Calculated properties

formula; space group; system; functional; remark; result; experiment
Ag-Au-Sn compound Ag₃Au₃Sn₂; Pm; -; WC; -; DOS within ~0.2 eV of E_F 0.276 states/eV per atom; -
iron silicide Fe₂Si₃; P4̄c2; +2.25% equibiaxial strain in (001), other strain components zero; PBEsol; -; "average nearest-neighbor distance ⟨d_NN⟩ 2.233 Å; minimum distance from Si to its nearest neighbors 2.216 Å; longest Si–neighbour distance in the first coordination sphere 2.472 Å"; -
hafnium tin oxide HfSnO₄; Cmmm; +1.2% uniaxial strain parallel to [100]; HSE06@PBE; -; calculated energy gap 4.09 eV; -
rhombohedral potassium niobate; -; -; PBE; -; volume 13.4 A^3/atom; KNbO3 (P4mm): volume = 12.98 Å³/atom (diffraction)
rock-salt barium selenide; Fm3̄m; +0.8% (001) biaxial strain; HSE06; -; calculated energy gap 2.93 eV; unstrained BaSe (NaCl type, Fm-3m): band gap = 3.42 eV (single crystal, 2 K, indirect, X conduction band to Gamma valence band)
ruthenium iron selenide RuFeSe₄; P2/m; -; LDA; without LO-TO splitting; highest-frequency Γ mode without LO–TO splitting 317 cm^-1; -
GaAl; R-3m; -1% biaxial strain in the (0001) plane; rSCAN; -; "DOS within ~0.2 eV of E_F 0.372 states/eV per atom; average Fermi velocity 14.94 10⁵ m/s"; -
Ag-In-Sn compound Ag₂In₄Sn; I4mm; +1.6% (100) biaxial strain; PBE; -; DOS within ~0.2 eV of E_F 0.432 states/eV per atom; -
potassium dichloroargentate (KAgCl₂); Cm; -; revPBE; doubtful: it includes the strain energy of another functional's geometry; ΔH_f -1.10 eV atom⁻¹; -
α-PbO; P4/nmm; +1.5% biaxial strain in the (001) plane; vdW-DF-cx; doubtful; hole conductivity effective mass (directional harmonic mean) 2.643 mₑ; -
Ge₇Si; P3m1; -; SCAN; doubtful: it includes the strain energy of another functional's geometry; ΔH_f 0.02 eV atom⁻¹; -
platinum cobalt silicide PtCo₃Si₄; R3; -; LDA; doubtful: it includes the strain energy of another functional's geometry; ΔH_f -0.65 eV atom⁻¹; -
magnesium copper oxide Mg₃CuO₄; Pm3̄m; fixed Mg₃CdO₄ cell; r2SCAN; -; "DOS within ~0.2 eV of E_F 0.196 states/eV per atom; spin polarisation of the electronic states near the Fermi level -1.27 %; polycrystalline shear modulus in the Voigt-Reuss-Hill approximation 65.68 GPa; Young's modulus (Voigt–Reuss–Hill average) 160.1 GPa; second-order elastic constant C11 132.4 GPa; second-order elastic constant C12 76.04 GPa"; -
W-Al compound WAl₂; I4₁/amd; at 4 gigapascals; PBE; -; DOS within ~0.4 eV of E_F 0.705 states/eV per atom; -
tantalum tin sulfide TaSn₂S₆; P3̄m1; -; LDA; -; volume 20.3 A^3/atom; -
2H-tungsten diselenide; -; -3% uniaxial strain parallel to [0001]; PBE+D3(BJ); -; "lattice parameter a 3.288 Å; lattice constant c 12.41 Å; density ρ 9.773 g cm⁻³; average nearest-neighbor distance ⟨d_NN⟩ 2.533 Å; minimum distance from W to its nearest neighbors 2.533 Å; longest W–neighbour distance in the first coordination sphere 2.533 Å"; "unstrained WSe2 (P63/mmc): a = 3.28 Å; unstrained WSe2 (hexagonal, P63/mmc): density = 9.2 g/cm³ (298 K)"
Pt-Ni compound PtNi₃; C2/m; +2% uniaxial strain parallel to [010]; PBE; -; volume 12.3 A^3/atom; -
GeZrTa2O8; P-4m2; -; MACE-MPA-0 (machine-learned potential); -; lowest zone-center optical phonon frequency (negative if imaginary) -105.6 cm^-1; -
indium aluminum nitride InAl₃N₄; P3m1; at 6 gigapascals; GW (G0W0@PBE); -; calculated energy gap 2.69 eV; -
molybdenum titanium vanadium oxide MoTiV₂O₈; Cm; -; HSE06; -; magnetic moment 0.33 μB per atom; -
bismuth telluride (Bi₂Te₃); R3̄m; -; PBE+D3(BJ); -; "lattice parameter a 4.387 Å; lattice constant c 30.26 Å; density ρ 7.908 g cm⁻³; average nearest-neighbor distance ⟨d_NN⟩ 3.104 Å"; a = 4.38 Å (trigonal), density = 7.86 g/cm³ (tetradymite structure, from X-ray cell)
magnesium zinc oxide MgZnO₂; Cm; +0.75% (001) biaxial strain; rigid-ion Morse (force field); -; volume 11.9 A^3/atom; -
hafnium zirconium nickel silicide Hf₂ZrNiSi₄; Pm; uniaxial ε_[010] = +2%, ε_⊥ = 0; r2SCAN; -; "average nearest-neighbor distance ⟨d_NN⟩ 2.494 Å; minimum distance from Si to its nearest neighbors 2.293 Å; longest Si–neighbour distance in the first coordination sphere 3.080 Å"; -
Ni-Zn-Sn compound NiZnSn₂; P3̄m1; -1% (0001) biaxial strain; r2SCAN; -; calculated energy gap 0.00 eV; -